With TASK, we obtain for YAgF4 (space group P4/mmm) (remark: doubtful) a harmonic mean of the directional hole effective masses of 9.208 mₑ.

Calculations on Ti2MoAl (space group Fm-3m) with GGA-PBEsol yield an intrinsic resistivity at 300 K of 37.2 μΩ·cm.

With HSE, we obtain for zinc-blende magnesium selenide (-2.25% biaxial strain in the (110) plane, other dimensions held) a theoretical lowest direct band-gap energy E_dir of 3.792 eV. When unstrained MgSe (zincblende, F-43m) is measured, the band gap is 4.0 eV.

Calculations on γ-titanium aluminide (space group P4/mmm) (-2% uniaxial strain along [001]) with BEEF-vdW yield a density of states within about 0.2 eV of the Fermi energy of 0.922 states/eV per atom, a mean Fermi velocity ⟨vF⟩ of 3.594 10⁵ m/s, an E_strain of 2.297 meV/atom and a longitudinal stress in uniaxial tension (+) or compression (−) of -2.070 GPa.

With mBEEF, we obtain for HgBe4Se2Te3 (space group R3m) a harmonic mean of the directional hole effective masses of 0.335 mₑ.

Calculations on ordered TaGe0.5Si1.5 (space group P4/nmm) with GGA-PBEsol yield a formation energy of -0.44 eV atom⁻¹.

With optB86b-vdW, we obtain for Co2PdPt (space group P4/mmm) a magnetic moment per atom of 1.11 Bohr magnetons per atom.

Calculations on Ti2MoAu (space group Fm-3m) with DFT-LDA yield a cell volume per atom of 15.2 Å³/atom.

With GGA-PBEsol, we obtain for MgCd2ZnTe4 (space group R3m) a harmonic mean of the directional hole effective masses of 0.213 mₑ, a Voigt–Reuss–Hill shear modulus of 14.79 GPa, an E_Hill of 39.64 GPa, a stiffness matrix element C11 of 63.76 GPa and a stiffness matrix element C12 of 30.32 GPa.

With GGA-PBEsol, we obtain for AgCu5 (space group P4/mmm) (+0.75% uniaxial strain along [110]) a density of states within about 0.2 eV of the Fermi energy of 0.301 states/eV per atom, an E_strain of 0.162 meV/atom and a longitudinal stress in uniaxial tension (+) or compression (−) of 0.714 GPa.

With r²SCAN, we obtain for nickel diphosphide (NiP2) (space group P21/c) a cell volume per atom of 14.0 Å³/atom. Experimentally, NiP2 (C2/c) has a volume of 14.59 Å³/atom (diffraction).

With TASK, we obtain for tin carbide (SnC) (space group P3m1) (+0.8% biaxial strain in the (0001) plane) a theoretical lowest direct band-gap energy E_dir of 1.250 eV.

With r²SCAN, we obtain for ZrAuCd4 (space group P6/mmm) (remark: without LO-TO splitting) a highest Γ-point phonon frequency of 168 cm^-1.

Calculations on WPd2 (space group Immm) (+3% biaxial strain in the (001) plane) with HSEsol yield a cell volume per atom of 15.0 Å³/atom.

With HSE, we obtain for Zr2HfC2N (space group P-3m1) a theoretical band-gap energy of 0.00 eV.

With HSE, we obtain for KVBrCl5 (space group Imm2) a theoretical band-gap energy of 1.52 eV.

With SevenNet-l3i5 (machine-learned potential), we obtain for gallium tantalate (GaTaO4) (space group Cmmm) (+1% uniaxial strain along [010]) a cell volume per atom of 11.4 Å³/atom.

With GGA-PBEsol, we obtain for In4Al2AsSb5 (space group P3m1) a stiffness matrix element C44 of 20.77 GPa, an isotropic Poisson ratio (VRH) of 0.292, a Vickers hardness HV from an empirical formula of 3.462 GPa, a polycrystalline longitudinal sound velocity of 3.865 km/s, a shear sound speed (polycrystalline) of 2.094 km/s and a Debye temperature derived from elastic moduli of 219.9 K.

Calculations on ScGaAlN3 (space group I4mm) with PET-MAD-S 1.6+D3(BJ) (machine-learned potential) yield a stiffness matrix element C44 of 198.0 GPa, an isotropic Poisson ratio (VRH) of 0.208, a polycrystalline longitudinal sound velocity of 9.287 km/s, a shear sound speed (polycrystalline) of 5.639 km/s and a Debye temperature derived from elastic moduli of 872.4 K.

Calculations on CdMgPtSb (space group F-43m) with PET-OMAD-S (machine-learned potential) (remark: without LO-TO splitting) yield a highest Γ-point phonon frequency of 196 cm^-1.

With MACE-MPA-0 (machine-learned potential), we obtain for ordered AlP0.75As0.25 (space group P-4m2) (-1% biaxial strain in the (001) plane) (remark: without LO-TO splitting) a highest Γ-point phonon frequency of 459 cm^-1.

With HISS, we obtain for Rb2Pd3Se4 (space group Fmmm) (on the lattice of Cs2Pd3Se4) a theoretical band-gap energy of 2.06 eV.

Calculations on SrGeNb2O8 (space group C2/m) with mBEEF yield a theoretical band-gap energy of 4.43 eV.

Calculations on Ca3Al2GaSi2NbO14 (space group C2) with r2SCAN+D3(BJ) (remark: doubtful: it includes the strain energy of another functional's geometry) yield an energy of mixing ΔE_mix (reference states: Ca3Al3Si2NbO14 and Ca3Ga3Si2NbO14, both in space group P321) of 0.400 meV/atom.

Calculations on NaAuPbSe2 (space group P2/c) with MACE-MPA-0 (machine-learned potential) yield a formation energy of -0.59 eV atom⁻¹.

Calculations on SrPb3S4 (space group R-3m) (+1% uniaxial strain along [1-100], other dimensions held) with GGA-PBEsol (remark: doubtful) yield an orientationally averaged electronic relative permittivity εr,∞ of 10.80 and a direction-averaged n(0) of 3.286.

With HSE, we obtain for VNi5 (space group P4/mmm) (remark: doubtful) a formation energy of -0.06 eV atom⁻¹.

Calculations on PbBrI (space group R-3m) (-2% biaxial strain in the (0001) plane) with PET-OMAD-S+D3(BJ) (machine-learned potential) yield a lowest optical-branch frequency at the BZ center (negative for an imaginary mode) of 19.06 cm^-1.

Calculations on BaSnS2 (space group P21/m) with r²SCAN (remark: doubtful) yield an orientationally averaged electronic relative permittivity εr,∞ of 7.339 and a direction-averaged n(0) of 2.709.

Calculations on cubic Hf3N4 (space group I-43d) with GGA-PBEsol yield a cell volume per atom of 10.5 Å³/atom. Measurements on it find a volume of 10.75 Å³/atom (diffraction).

Calculations on Al2Ge2O7 (space group C2/m) with GGA-PBEsol yield a cell volume per atom of 10.8 Å³/atom. Experimentally, Al2Ge2O7 (C2/c) has a volume of 11.39 Å³/atom (diffraction).

With PET-MAD-S 1.6 (machine-learned potential), we obtain for Sb2AlAs3 (space group P-3m1) a formation energy of -0.02 eV atom⁻¹.